Simulation summary

- Al3Co4Cu2Hf3 in P3m1: r2SCAN density 9.60 g/cm³, energy above competing phases 37 meV/atom, cohesive energy 5.17 eV/atom, states at Fermi level 0.36 per eV per atom
- Mo4O6Tl in P4/mbm: r2SCAN net moment 0.00 μB per atom
- Li14O13Si3 in C2: r2SCAN calculated band gap 5.49 eV
- GaGeRe in I4mm: r2SCAN net moment 0.00 μB per atom
- Th2N2S in P-3m1: r2SCAN energy of formation -2.27 eV per atom
- AlEuSi in P-6m2: r2SCAN net moment 0.00 μB per atom
- LiMn4O5 in P2: r2SCAN+U density 4.16 g/cm³
- CdO4Sr in I4_1/a: HSE06 calculated least direct gap 3.88 eV, density 5.40 g/cm³
- AgO8P2Zn2 in Pmna: r2SCAN net moment 0.00 μB per atom
- Al2O7Ti2 in C2/m: r2SCAN density 3.57 g/cm³, energy above competing phases 70 meV/atom, cohesive energy 6.56 eV/atom
- AlMoO4 in P-1: HSE06 calculated least direct gap 1.81 eV
- ILiSnTe in P3m1: r2SCAN+rVV10 net moment 0.00 μB per atom
- InNaSe2 in I-42d: HSE06 volume 30.8 Å³ per atom [observed: InNaSe2 (R-3m): volume 23.79 Å³/atom (diffraction)]
- B6Gd in Pm-3m: PBE net moment 0.00 μB per atom
- Mo3Np2Si4 in P2_1/c: r2SCAN volume 17.0 Å³ per atom
- ThCr2Si2-type Ir2LuSi2: PBE density 12.56 g/cm³, energy above competing phases -66 meV/atom, cohesive energy 6.62 eV/atom, states at Fermi level 0.37 per eV per atom
- LiNbN2 in P21/m: r2SCANh calculated band gap 2.14 eV
- F6NiRe in Fm-3m: r2SCAN+U volume 15.3 Å³ per atom
- FeIn2MnO6 in P-6m2: r2SCAN+U energy of formation -1.89 eV per atom
- Ag2SnTe3 in Cc: HSE06 calculated band gap 0.40 eV [observed: Ag2SnTe3 (phase not stated): band gap 0.08 eV (electrical)]
- FLi7N2 in C2: HSE06 net moment 0.00 μB per atom
- Cu3HgS8 in R-3: r2SCAN+rVV10 energy of formation -0.16 eV per atom
- BiO8V2Y in I-4: HSE06 calculated band gap 3.66 eV [observed: Bi0.5Y0.5VO4 (alloy, I41/amd): band gap 2.7 eV (diffuse reflectance onset)]
- Ag2Cs4Te3 in C2/c: r2SCAN net moment 0.00 μB per atom
- Bi2PtTi5 in I4/mcm: PBE energy of formation -0.35 eV per atom
- BNU2 in R-3m: r2SCAN largest atomic moment 1.65 μB, magnetisation 0.00 T, size of the spin polarisation at Fermi level 0.0 %, lead of parallel spins over the best other order -23.5 meV per magnetic atom
- BaRhSi in P4/nmm: optB86b-vdW volume 27.1 Å³ per atom
- Cl3Cs in P4/mmm: r2SCAN volume 40.8 Å³ per atom
- ClLuSe in P2_1/m: r2SCAN density 6.39 g/cm³, energy above competing phases 59 meV/atom, cohesive energy 4.96 eV/atom
- Ca2MgP2 in Pmc2_1: r2SCAN density 2.31 g/cm³, energy above competing phases 99 meV/atom, cohesive energy 3.68 eV/atom
- CaFeO4Si in Imma: r2SCAN+U largest atomic moment 3.49 μB, magnetisation 0.00 T, lead of parallel spins over the best other order -8 meV per magnetic atom
- AlGeLiSe4 in I-4: r2SCAN+rVV10 net moment 0.00 μB per atom